## Ag, (0001)-cut slab, about 7 Å thick, with Au for the outermost Ag
SCAN results
calculated band gap: 0.00 eV

## ordered Mg₁.₅Zn₀.₅SnO₄ in Pm
DFT (PBE) results
calculated band gap: 2.29 eV

## Ga₃PAs₂ in Imm2
DFT (PBE) results
calculated band gap: 0.59 eV

## stishovite (SiO2) in P42/mnm, (110) surface, 11.9 Å film
HSE06@PBE results
calculated band gap: 6.07 eV
experimental value: bulk SiO2 (P42/mnm): optical gap = 8.75 eV (single crystal, 290 K, optical absorption threshold)

## ordered In₀.₅Ga₀.₅S in P3m1
r²SCAN+D3(BJ) results
calculated band gap: 1.38 eV

## Sb₂Te₃ in R3̄m, nanosheet, 2 layers
DFT (LDA) results
calculated band gap: 0.35 eV
experimental value: bulk Sb2Te3 (tetradymite, R-3m): band gap = 0.3 eV (298 K)

## 4H-SnS2 in P63mc, sheet, 3 layers
HSE06@PBE results
calculated band gap: 2.08 eV
experimental value: bulk SnS2 (4-layer polytype, P63mc): band gap = 2.22 eV (optical absorption)

## BGaAlP₃ in Imm2
HSE06@PBE results
calculated band gap: 1.50 eV

## akimotoite (MgSiO3) in R-3, (0001) surface, 18.3 Å film
PBEsol+D3 results
calculated band gap: 4.18 eV
experimental value: bulk MgSiO3 (enstatite, Pbca): band gap = 8.8 eV (300 K, normal-incidence specular reflectance)

## BiCuAu in P4/nmm, (100) surface plane, 8.4 Å film
DFT (PBEsol) results
calculated band gap: 0.00 eV

## ordered Al₀.₂₅Ga₀.₇₅Te₀.₅Se₀.₂₅S₀.₂₅, nanosheet
GLLB-SC results
calculated band gap: 2.25 eV

## HfBa₂O₄ in I4/mmm, (001) surface plane, 20.3 Å film
HSE06@PBE results
calculated band gap: 4.00 eV